Simulation summary

DFT (r2SCAN) run on beryllium phosphorus nitride in Fd-3m finished: V/N = 8 Å3/atom
DFT (r2SCAN) run on Bi2RbF7 in Cmmm finished: V/N = 19 Å3/atom
DFT (r2SCAN) run on Sr5LaAlSi5 in Amm2 finished: V/N = 28 Å3/atom
r²SCAN+rVV10 run on In2GeS2 in R-3m finished: V/N = 26 Å3/atom
DFT (r2SCAN) run on Li2RhGe in F-43m finished: V/N = 13 Å3/atom
DFT (PBEsol) run on La2C2I in P3_121 finished: V/N = 23 Å3/atom
DFT (r2SCAN) run on La2Sr2Sb3 in Fdd2 finished: V/N = 34 Å3/atom
r²SCAN+rVV10 run on HfRb2I6 in P2_1/c finished: V/N = 42 Å3/atom
r²SCAN+rVV10 run on AuLi3 in Fm-3m finished: V/N = 15 Å3/atom [lab value: volume = 15.64 Å³/atom (diffraction)]
DFT (r2SCAN) run on dmitryivanovite (monocalcium aluminate) finished: V/N = 12 Å3/atom [lab value: volume = 12.76 Å³/atom (diffraction)]
r²SCAN+rVV10 run on Sr2K4Sb2O in I4/mmm finished: V/N = 30 Å3/atom
DFT (r2SCAN) run on Ga2Li in Imma finished: V/N = 17 Å3/atom